Computed values

DFT-r2SCAN predicts that Na2Sr2Hg (I4/mmm) has an atomic volume of 38.5 Å³ per atom.
DFT-r2SCAN predicts that TiFeGe (F-43m) has an atomic volume of 15.9 Å³ per atom.
DFT-r2SCAN predicts that TaCuGa (Cmcm) has an atomic volume of 14.2 Å³ per atom.
DFT-r2SCAN gives La2IO6Cl (P2_1/c) an atomic volume of 16.6 Å³ per atom.
r2SCAN+rVV10 gives ZrTi2S6 (C2/m) an atomic volume of 20.5 Å³ per atom.
DFT-r2SCAN gives Ag3YCl6 (R-3) an atomic volume of 25.1 Å³ per atom.
DFT-r2SCAN gives YRh3Zn2 (P6/mmm) an atomic volume of 16.6 Å³ per atom.
r2SCAN+D4 predicts that VNICl3 (P-1) has an atomic volume of 26.3 Å³ per atom.
DFT-r2SCAN gives LuGaTe2 (Fd-3m) an atomic volume of 30.2 Å³ per atom.
rev-vdW-DF2 predicts that Ba2SbTe2F3 (Pmn2_1) (non-spin-polarized) has an atomic volume of 26.9 Å³ per atom.
DFT-r2SCAN gives K2Ba2Pt (P-3m1) an atomic volume of 57.2 Å³ per atom.
DFT-r2SCAN gives ScBeSi (P63/mmc) an atomic volume of 15.1 Å³ per atom.
DFT-r2SCAN gives AlVO4 (C2/m) an atomic volume of 15.7 Å³ per atom.
DFT-r2SCAN predicts that KAlF4 (P4/mbm) has an atomic volume of 13.0 Å³ per atom. As measured, KAlF4 (P4/mbm) has a volume of 13.05 Å³/atom (diffraction).
DFT-r2SCAN predicts that Mg2PdPt4Zn3 (P4mm) has an atomic volume of 14.6 Å³ per atom.
DFT-r2SCAN predicts that LaCd3 (Cmcm) has an atomic volume of 25.6 Å³ per atom.
DFT-r2SCAN predicts that LiReO4 (C2/m) has an atomic volume of 13.7 Å³ per atom. In the lab, LiReO4 (P-1) shows a volume of 14.47 Å³/atom (diffraction).
r2SCAN+rVV10 gives KAgTe (Cmcm) an atomic volume of 33.4 Å³ per atom.
DFT-PBEsol gives PtOsO4 (Cmmm) an atomic volume of 10.8 Å³ per atom.
r2SCAN+rVV10 predicts that KGe2SbTe4 (R-3m) has an atomic volume of 30.6 Å³ per atom.
r2SCAN+rVV10 predicts that Heusler LuNi2Sn has an atomic volume of 15.7 Å³ per atom. As measured, it has a volume of 15.97 Å³/atom (diffraction).
DFT-r2SCAN predicts that Ra2YSbO6 (Fm-3m) has an atomic volume of 15.5 Å³ per atom.
rev-vdW-DF2 gives GeCl2 (P41212) an atomic volume of 28.4 Å³ per atom.
DFT-r2SCAN gives γ'-MoC (P63/mmc) an atomic volume of 10.4 Å³ per atom.